DFT results

triclinic CaMgTl$_2$Br$_3$Cl$_3$ (P1) by DFT-LDA => conduction-band effective mass 0.46 m0
trigonal ZrNb$_2$MoS$_8$ (P3m1) by rVV10 => frequency of the lowest Γ-point optical mode (negative values denote imaginary frequencies) 15.04 1/cm
trigonal ordered Hg$_{0.25}$Zn$_{0.75}$Se (P3m1) by DFT (PBEsol) => frequency of the lowest Γ-point optical mode (negative values denote imaginary frequencies) 24.36 1/cm, lattice thermal conductivity (κ$_{xx}$ + κ$_{yy}$ + κ$_{zz}$)/3 at 300 K 2.322 W/(m K), phonon thermal conductivity perpendicular to the c-axis at 300 K 2.890 W/(m K), average κ$_L$ at 300 K (isotopically pure) 2.386 W/(m K)
trigonal ordered In$_{0.25}$Ga$_{0.75}$N (P3m1) by vdW-DF3-opt1 => theoretical VBM–CBM gap 0.61 eV; vs measured: In0.25Ga0.75N (alloy, wurtzite, P63mc): band gap 2.71 eV (film, spectroscopic ellipsometry)
LuSbO4 (I41/a) by r2SCAN+D3(BJ)-ATM (remark: doubtful) => m$_h$* (harmonic average over directions) 2.818 m0
Ti2Ru3Ga (P4/mmm) by MACE-MPA-0 (machine-learned potential) => average volume per atom 14.3 Å³ per atom
monoclinic Ga$_3$N$_2$Sb (Cm) by r2SCAN meta-GGA => E$_f$ -0.15 eV per atom
trigonal Cu$_2$NbAs$_2$ (P$\bar{3}$m1) by HSE12s => average volume per atom 16.3 Å³ per atom
Ti3Pt3GeSi2 (Imm2) by r2SCAN meta-GGA => average volume per atom 17.1 Å³ per atom
orthorhombic SrMg$_2$Ti$_2$O$_7$ (Imm2) by r2SCAN meta-GGA (remark: doubtful: two programs disagree under PBEsol) => frequency of the lowest Γ-point optical mode (negative values denote imaginary frequencies) -130.5 1/cm
rhombohedral Sn$_7$Se$_5$Te$_2$ (R$\bar{3}$m), shear strain of +4.5% between the [11$\bar{2}$0] and [0001] directions by DFT (PBEsol) => frequency of the lowest Γ-point optical mode (negative values denote imaginary frequencies) -26.99 1/cm
MnPtF6 (R-3), +3% uniaxial strain along [11-20], other dimensions held by HISS => magnetic moment 0.00 μB per atom
CaCu (R-3m) by r2SCAN meta-GGA => E$_f$ -0.10 eV per atom
tetragonal Cs$_2$ZnCl$_4$ (I4/mmm) by r2SCAN+D3(BJ)-ATM (remark: without LO-TO splitting) => top zone-centre optical mode 225 1/cm
W2CuPd3 (Pmm2), on the lattice of W2PtPd3 by r2SCAN meta-GGA => frequency of the lowest Γ-point optical mode (negative values denote imaginary frequencies) 66.03 1/cm
tetragonal Au$_2$AgZn (P4/mmm), at a pressure of 6 GPa by PET-MAD-S 1.6 (machine-learned potential) => average volume per atom 15.9 Å³ per atom
rhombohedral CdSiF$_6$ (R$\bar{3}$), keeping the HgSiF$_6$ lattice by r2SCAN meta-GGA => average nearest-neighbour interatomic distance 1.762 Å, average nearest-neighbor distance at the 6-coordinate Cd site 2.238 Å
orthorhombic InAlPSb (Pmm2), keeping the InAlAsSb lattice by HSE06 hybrid DFT => theoretical VBM–CBM gap 0.76 eV
orthorhombic ZrGe$_2$ (Cmcm) by DFT (PBEsol) => frequency of the lowest Γ-point optical mode (negative values denote imaginary frequencies) 103.1 1/cm
orthorhombic NiZnAl (Pmmm) by r2SCAN meta-GGA => average volume per atom 14.8 Å³ per atom
tetragonal Y$_2$ZnIn (P4/mmm), under uniaxial strain of -2.4% in the [001] direction by MACE-MPA-0 (machine-learned potential) => frequency of the lowest Γ-point optical mode (negative values denote imaginary frequencies) 93.23 1/cm
orthorhombic KGeNO (Pmmn) by DFT (PBEsol) => average volume per atom 12.4 Å³ per atom
tetragonal ordered In$_{0.5}$Al$_{0.5}$P (P$\bar{4}$m2), +1.5% biaxial (110) strain at constant perpendicular cell length by SevenNet-l3i5 (machine-learned potential) => energy relative to the unstrained structure 4.905 meV per atom, average in-plane stress (σ$_{xx}$ + σ$_{yy}$)/2 (tensile > 0) 2.171 GPa
rhombohedral Ge$_3$TeSe$_8$ (R$\bar{3}$m) by rVV10 => c$_{33}$ 33.04 GPa, c$_{44}$ 9.64 GPa, VRH Poisson's ratio 0.312